DFT results

Calculations on CdZn$_{3}$S$_{2}$Te$_{2}$ (R3m) with Stillinger-Weber (force field) yield a volume of 25 Å³ per atom.
With r2SCAN, we obtain for Cu$_{2}$MgCl$_{4}$ (I$\bar{4}$2m) a volume of 22 Å³ per atom.
With PET-OMAD-S+D3(BJ) (machine-learned potential), we obtain for CdI2-type NiO$_{2}$ (+3% [0001] uniaxial strain) a volume of 10 Å³ per atom.
Calculations on Heusler TiFe2Sn (Fm-3m) with PET-OMat-S (machine-learned potential) yield a volume of 14 Å³ per atom. Experiment gives it a volume of 13.96 Å³/atom (diffraction).
Calculations on HfTa (Pm$\bar{3}$m) ((001) biaxial strain, ε = -0.75%) with LDA yield a volume of 19 Å³ per atom.
With rVV10, we obtain for C$_{5}$H$_{4}$N$_{2}$O$_{3}$S$_{2}$ (P$\bar{1}$) (at 0.5 gigapascals) a volume of 11 Å³ per atom. Measurements on C5H4N2O3S2 (P-1) at ambient pressure find a volume of 11.38 Å³/atom (293 K, diffraction).
Calculations on Ta$_{2}$GaSe$_{2}$ (R$\bar{3}$m) with r²SCAN+D3(BJ) yield a volume of 19 Å³ per atom.
Calculations on Ti$_{2}$TaSe$_{2}$Te$_{4}$ (P3m1) with r²SCAN+rVV10 yield a volume of 27 Å³ per atom.
Calculations on Ba$_{2}$RuFeO$_{6}$ (P4/mmm) (P4/mmm atomic arrangement with 33% mixed pairs) with r2SCAN yield a volume of 13 Å³ per atom.
Calculations on B20 PtAl (-2.4% [001] uniaxial strain) with PBEsol yield a volume of 14 Å³ per atom.
Calculations on Sc3N (R-3c) (-0.5% biaxial strain in the (10-10) plane) with SevenNet-0 (machine-learned potential) yield a volume of 18 Å³ per atom.
With PBEsol, we obtain for Ru2Ge3 (R-3c) (+0.5% biaxial strain in the (10-10) plane) a volume of 17 Å³ per atom. Experimentally, unstrained Ru2Ge3 (Pbcn) has a volume of 14.68 Å³/atom (diffraction).
With rigid-ion Morse (force field), we obtain for Ruddlesden-Popper Sr2TiO4 (I4/mmm) (+0.5% biaxial strain in the (001) plane) a volume of 14 Å³ per atom. When unstrained Sr2TiO4 (I4/mmm) is measured, the volume is 13.58 Å³/atom (diffraction).
Calculations on Ba$_{2}$Cu$_{2}$PAs (P$\bar{6}$m2) with r2SCAN yield a volume of 24 Å³ per atom.
With r2SCAN, we obtain for In$_{5}$GaAl$_{2}$N$_{4}$P$_{4}$ (Pm) a volume of 18 Å³ per atom.
With PBEsol, we obtain for Lu$_{6}$Ga$_{2}$N (Fm$\bar{3}$m) a volume of 21 Å³ per atom.
With r2SCAN, we obtain for Y$_{6}$NiGe$_{2}$ (P$\bar{6}$2m) a volume of 25 Å³ per atom.
Calculations on Ba3Sr3SnPb2Ge3 (C2) with rev-vdW-DF2 yield a volume of 36 Å³ per atom.
With r2SCAN, we obtain for Ta3NbRu3Co (Amm2) a volume of 15 Å³ per atom.
Calculations on WHf2Se3Te3 (Cm) (at 4 GPa) with rev-vdW-DF2 yield a volume of 24 Å³ per atom.
Calculations on HgCd$_{4}$SeTe$_{4}$ (Cm) (at 4.5 gigapascals) with PET-MAD-S 1.6 (machine-learned potential) yield a volume of 31 Å³ per atom.
Calculations on Hf$_{6}$SnBi$_{2}$ (P$\bar{6}$2m) (+3% [0001] uniaxial strain) with PBEsol yield a volume of 23 Å³ per atom.
With PET-OMat-S (machine-learned potential), we obtain for B20 CoGe (P213) (-2.4% biaxial strain in the (001) plane) a volume of 12 Å³ per atom.
Calculations on Zr$_{3}$Ti$_{2}$VNi$_{2}$ (C2) with PBEsol yield a volume of 16 Å³ per atom.